Calculated properties

tetragonal NaBGeO4 [I-4]
functional: PBEsol
electron effective mass m*: 0.52 m₀

rhombohedral LiTlO [R-3m]
functional: rev-vdW-DF2
remark: without LO-TO splitting
ω_max(Γ): 508 1/cm

cubic PdAu7 [Fm-3m]
functional: HSE06
theoretical VBM–CBM gap: 0.0 eV

orthorhombic LaRh2ZnIn2 [Cccm]
functional: PBEsol
E_f: -0.5 eV/atom

3R-MoS2 [R3m], +3% uniaxial strain along [11-20], other dimensions held
functional: SevenNet-0+D3(BJ) (machine-learned potential)
remark: without LO-TO splitting
ω_max(Γ): 424 1/cm
measured: unstrained MoS2 (P63/mmc): highest zone-centre phonon = 470 cm⁻¹ (300 K, infrared reflectivity)

BaAlIn3 [I4mm]
functional: PET-OMAD-S (machine-learned potential)
volume per atom: 27 Å^3/atom

monoclinic La4Te3SeS3 [C2]
functional: DD-r2SCANH
theoretical min. direct gap: 2.910 eV

Ag2PbTiS2Se2 [C2]
functional: LDA
volume per atom: 22 Å^3/atom

monoclinic LaNbO4, ε_biax = +2% in the (010) plane
functional: r2SCAN+D3(BJ)-ATM
theoretical min. direct gap: 4.320 eV
measured: LaNbO4 (C2/c): optical gap = 4.35 eV (from a fit that allows for excitons, at an unstated temperature, by diffuse reflectance, on a powder)

ceria (CeO2), (001)-plane biaxial strain: -2.4%, cell clamped out of plane
functional: PBEsol
avg. NN distance rNN: 2.303 angstrom
shortest O–neighbor distance in the first coordination shell: 2.303 angstrom
maximum first-shell O–neighbour separation r_max: 2.303 angstrom

orthorhombic Mo2PtNi [Pmmm]
functional: BEEF-vdW
lowest optical phonon frequency at Γ (imaginary shown as negative): 116.2 1/cm

Cu2AgSbTe4 [C2/m]
functional: r²SCAN
average distance between Ag and its 6 nearest neighbours: 2.928 angstrom
average distance between Cu and its 6 nearest neighbours: 2.977 angstrom

hexagonal Ta4V3 [P6/mmm]
functional: r²SCAN
lattice parameter a: 4.970 angstrom
c lattice constant: 5.291 angstrom
theoretical density: 12.86 g/cm^3
avg. NN distance rNN: 2.619 angstrom
average distance between V and its 4 nearest neighbours: 2.485 angstrom

2H-ScCuO2, pressure: 5 GPa
functional: HSEsol
theoretical VBM–CBM gap: 3.6 eV
measured: ScCuO2 (phase not stated) at ambient pressure: band gap = 3.5 eV

cubic NiAgTe [F-43m], in the unit cell of NiCuTe
functional: PBEsol
magnetization M: 0.0 Bohr magnetons per atom

rhombohedral Cd5PbSSe5 [R3]
functional: HSE06
lowest optical phonon frequency at Γ (imaginary shown as negative): 29.62 1/cm

trigonal YPd2ZnGa2 [P-3m1]
functional: optB88-vdW
density of states N(E) averaged over approximately EF ± 0.2 eV: 0.444 states/eV per atom

NaLa2TaS5O [P1]
functional: PBEsol
hole effective mass (harmonic mean over directions): 0.645 m₀
Voigt–Reuss–Hill shear modulus: 21.36 GPa
VRH-averaged elastic modulus E: 55.50 GPa
highest phonon frequency at q = 0 for the cell used in the calculation: 559.3 1/cm
polycrystalline Poisson's ratio ν (Hill average): 0.299
vL (polycrystal): 3.843 km/s

BiSeO [I4/mmm]
functional: PBEsol
elastic stiffness constant C33: 115.0 GPa
elastic stiffness constant C44: 4.92 GPa
polycrystalline Poisson's ratio ν (Hill average): 0.385

Y4AsP2Se [P2/m], +0.75% biaxial strain in the (001) plane
functional: r²SCAN
lattice parameter a: 7.066 angstrom
length of lattice vector b: 4.079 angstrom
c lattice constant: 7.008 angstrom
theoretical density: 4.986 g/cm^3
avg. NN distance rNN: 2.843 angstrom
shortest Se–neighbor distance in the first coordination shell: 2.936 angstrom

orthorhombic Cd2Hg2STe3 [Pmm2]
functional: r²SCAN
theoretical min. direct gap: 0.214 eV

tetragonal Hf3Cu2Zn [P4/mmm]
functional: PET-OMat-S (machine-learned potential)
remark: without LO-TO splitting
ω_max(Γ): 168 1/cm

monoclinic TiRhCu [C2/c]
functional: BLYP
density of states N(E) averaged over approximately EF ± 0.2 eV: 0.541 states/eV per atom

ilmenite-type LiTaO3 [R-3]
functional: BLYP
theoretical min. direct gap: 4.512 eV
measured: LiTaO3 (R3c): smallest direct gap = 4.9 eV (298 K)